1. 2H-Si0.5Ge0.5, uniaxial strain ε = -2.4% along [11-20]: GFN1-xTB (tight binding) (remark: without LO-TO splitting) highest zone-center phonon 345 cm-1 [experimental value: Si0.5Ge0.5 (diamond-type random alloy, Fd-3m): highest zone-centre phonon 490 cm⁻¹ (film, 300 K, Raman scattering)]
2. InAl5P6 [Pmm2, #25]: PET-MAD-S 1.6 (machine-learned potential) formation energy -0.7 eV/atom
3. Ta2Ti2Si3Ge [Pm]: PET-OMat-S (machine-learned potential) lowest optical phonon at the zone centre (negative if imaginary) 91.47 cm⁻¹
4. ferroelectric lithium tantalate, under uniaxial strain of +1.5% in the [11-20] direction, other dimensions fixed: HSE06@PBE calculated band gap 5.6 eV [experimental value: unstrained LiTaO3 (R3c): band gap 4.8 eV]
5. GaBP2 [R3m, #160], biaxial ε_∥ = +0.8%, (0001) plane: PET-OMat-S (machine-learned potential) volume 16 Å³/atom
6. Cd4Mg2S3Se3 [P3m1, #156]: PBE+D3(BJ) (remark: doubtful: it includes the strain energy of another functional's geometry) formation energy -0.9 eV/atom
7. Ta5HfC6 [P-3m1, #164]: PET-MAD-S 1.6 (machine-learned potential) shear modulus (Hill average) 144.5 GPa, Young's modulus (Hill average) 364.0 GPa, elastic constant C11 439.3 GPa, elastic constant C12 135.8 GPa, elastic constant C13 186.9 GPa, elastic constant C33 369.8 GPa
8. CuPt-ordered Ga2AsSb [R3m]: DFT (LDA) volume 25 Å³/atom